Na₂W₄O₁₃ (sodium tetratungstate) in C2 | r2SCAN meta-GGA | volume: 13.8 Å³ per atom
WBeB in P6₃/mmc | DFT (PBEsol) | shear modulus: 226 GPa | Young's modulus: 537 GPa
LaZnPO in P3m1, temperature: 300, grain: 20 | Boltzmann equation in r2SCAN | mean lattice thermal conductivity at 300 K by the Boltzmann equation in r2SCAN: 6.09 W/(m K) | lattice thermal conductivity in its worst direction at 300 K by the Boltzmann equation in r2SCAN: 5.05 W/(m K) | ratio of the best direction's lattice thermal conductivity to the worst's at 300 K by the Boltzmann equation in r2SCAN: 1.31 | mean width of the phonons, as a share of their frequency, at 300 K by the Boltzmann equation in r2SCAN: 2.3 % | share of the lattice thermal conductivity that is tunnelling between modes at 300 K by the Boltzmann equation in r2SCAN: 2 % | lattice thermal conductivity in r2SCAN at 300 K in grains of 20 nm: 2.3 W/(m K)
Cs₂NaLaBr₆ (cesium sodium lanthanum bromide) in I4/m | r2SCAN+rVV10 | formation energy: -2.12 eV per atom
MgCl₂ (anhydrous magnesium chloride) in Pnma | DFT-LDA | depth of absorption at 30.4 nm by TDDFT: 381.9 nm | depth of absorption at 58.4 nm by TDDFT: 11.6 nm | reflectance at 30.4 nm by TDDFT: 0.26 % | reflectance at 58.4 nm by TDDFT: 9.5 % | depth of absorption at 30.4 nm over that at 58.4 nm: 32.9
B-ditantalum pentoxide | HSE06 hybrid DFT | calculated least direct gap: 4.99 eV; vs experimental value: Ta2O5 (Amm2): band gap = 4.0 eV (powder, diffuse reflectance)
Ba2PtGa in R3m | r2SCAN meta-GGA | density: 5.79 g/cm³ | energy above competing phases: 25 meV/atom | cohesive energy: 3.86 eV/atom | states at Fermi level: 0.81 per eV per atom
LiGaF₄ in Cmmm | r2SCAN meta-GGA | calculated band gap: 6.62 eV
Sr4CaTlGe2 in I4/mcm | r2SCAN meta-GGA | volume: 34.0 Å³ per atom
Zn₃V₂O₈ (trizinc divanadate) in Cmce | r2SCAN meta-GGA | volume: 11.1 Å³ per atom
ZrBe5 in P6/mmm | r2SCAN meta-GGA | magnetic moment: 0.00 μB per atom
Li₃LuF₆ in C2/m | HSE06 hybrid DFT | calculated band gap: 9.62 eV
Ba2ZnF6 in I4/mmm | r2SCAN+rVV10 | volume: 14.8 Å³ per atom
O1-nickel(IV) oxide | r2SCAN+U | magnetic moment: 0.00 μB per atom
HgTe (mercury(II) telluride) in Pm3̄m | r2SCAN+rVV10 | volume: 26.5 Å³ per atom; vs experimental value: HgTe (F-43m): volume = 33.85 Å³/atom (diffraction)
ScAuSb2 in P-3m1, element: Au | r2SCAN meta-GGA | mean screening shift of Au 4f7/2: -0.23 eV
KAgTe in Pnma | r2SCAN+rVV10 | volume: 28.4 Å³ per atom
Ta₅NiH₄ in P4̄m2 | r2SCAN meta-GGA (remark: the magnetic order is undecided) | largest atomic moment: 0.29 μB | magnetisation: 0.07 T | size of the spin polarisation at Fermi level: 37 % | lead of parallel spins over the best other order: 2 meV per magnetic atom
Na₃LiBe₂F₈ in P2₁/c | r2SCAN meta-GGA | magnetic moment: 0.00 μB per atom
KOCN (potassium isocyanate) in R3m | r2SCAN meta-GGA (remark: without LO-TO splitting) | highest zone-center phonon: 2231 cm⁻¹
ordered Hf₀.₉Zr₀.₁ in P6̄m2 | r2SCAN meta-GGA | formation energy: 0.00 eV per atom
BaNi4Sb4 in Cmcm, element: Ba | a learned potential, harmonic, on a structure that the potential relaxed and DFT didn't | lowest optical phonon at Γ (negative if imaginary) by a learned potential: 11 cm⁻¹ | highest phonon at Γ without the LO shift by a learned potential: 258 cm⁻¹ | lowest phonon among the waves that double the cell (negative if imaginary) by a learned potential: 8 cm⁻¹ | most imaginary phonon (negative, or 0 if there is none) by a learned potential: 0 cm⁻¹ | top of the phonon spectrum by a learned potential: 258 cm⁻¹ | mean phonon frequency by a learned potential: 130 cm⁻¹
HgCr₂O₄ (mercury chromite) in Fd3̄m | r2SCAN+U | density-of-states mass of the electrons: 0.19 mₑ | electrons' least distance to the next band, among the states near their edge: 1.88 eV | electron mass in the lightest direction: 0.32 mₑ | electron mass in the heaviest direction: 0.32 mₑ | electrons' distance to the next band at their edge: 1.96 eV | density-of-states mass of the holes: 16.74 mₑ
BaPt₂Cd₂ in I4/mmm | r2SCAN meta-GGA | phonon-limited resistivity at 300 K along the best direction in r2SCAN: 13.58 μΩ cm | ratio of the highest to the lowest resistivity by direction in r2SCAN: 1.54 | phonon-limited resistivity at 77 K by Ziman's formula in r2SCAN: 3.85 μΩ cm | rise of the phonon-limited resistivity with temperature at 300 K in r2SCAN: 0.34 % per K | Drude lifetime of the electrons at 300 K: 14.2 fs | plasma energy in r2SCAN: 4.40 eV